Computed values

Compound	Space group	Case	Theory	Remark	Result	measured
RbVTcO₅	C2/c	-	r2SCAN+U	-	largest local moment 1.56 μB; μ_0M_s 0.31 T	-
BaTmFe₄O₇	C2	-	r2SCAN+U	4f moments left out	magnetic moment per atom 0.00 μB per atom	-
Gd₂NHCl₂	P4̄m2	-	PBE	-	largest local moment 6.76 μB; μ_0M_s 0.00 T; FM stabilisation energy against the most favourable competing order -5 meV per magnetic atom	-
MnSiB	Cmcm	no spin	r2SCAN	-	V/N 9.2 Å^3/atom	-
Na2GeSi	C2/c	-	HSE06	-	calculated E_g (direct) 1.47 eV	-
Be₃VN₃	P6̄m2	-	HSE06	-	calculated E_g (direct) 1.81 eV	-
NiBeSi	Pnma	no spin	r2SCAN	-	V/N 10.1 Å^3/atom	-
FeCrVO₇	C2/m	-	r2SCAN+U	-	density 3.12 g/cc; energy relative to competing phases 24 meV/atom	-
Na3TeF7	Cm	-	r2SCAN+rVV10	-	G-modulus 16 GPa; Young's modulus 43 GPa	-
CrReO₄	C2/m	-	r2SCAN+U	-	V/N 10.3 Å^3/atom	volume 10.23 Å³/atom (diffraction)
NbB₆	Pm3̄m	-	PBE	-	ΔE_f 0.38 eV/atom	-
NaPd₂CuZn₂	Cmmm	-	r2SCAN	-	density 7.28 g/cc; cohesive energy of the solid 3.00 eV/atom; density of states at the Fermi level 0.232 per eV per atom	-
LiSiBO₄	I4̄	-	r2SCAN	-	electronic part of the relative permittivity at the r²SCAN level 2.61	-
MgMoO₄	F4̄3m	-	r2SCAN+U	-	magnetic moment per atom 0.00 μB per atom	-
monoclinic NaSbS₂	-	-	HSE06	-	calculated band gap 1.39 eV	optical gap 1.73 eV (at room temperature, by diffuse reflectance, on a powder)
Hf₅Pt₃B	P6₃/mcm	-	r2SCAN+rVV10	-	V/N 17.3 Å^3/atom	-
NiPd₃	Pnma	-	r2SCAN	-	calculated band gap 0.00 eV	-
SrYb2F6	P-6	-	HSE06	-	calculated E_g (direct) 2.10 eV	-
ScTaAlC	P63mc	-	PBE	-	calculated band gap 0.00 eV	-
CdFe₂F₆	C2/m	-	r2SCAN+U	-	calculated E_g (direct) 1.73 eV	-
HfCrSi	Pnma	-	PBE	-	density 9.41 g/cc; energy relative to competing phases 8 meV/atom; cohesive energy of the solid 5.62 eV/atom; density of states at the Fermi level 0.60 per eV per atom	-
Zr₅Sn₃N	P6₃/mcm	-	PBE	-	magnetic moment per atom 0.00 μB per atom	-
B2 KF	-	-	DD-r2SCANH	-	lowest direct band-to-band transition energy minus band gap in DD-r2SCANH 0.02 eV	-
GdCo3Be2	P6/mmm	-	r2SCAN	-	magnetic moment per atom 0.79 μB per atom	-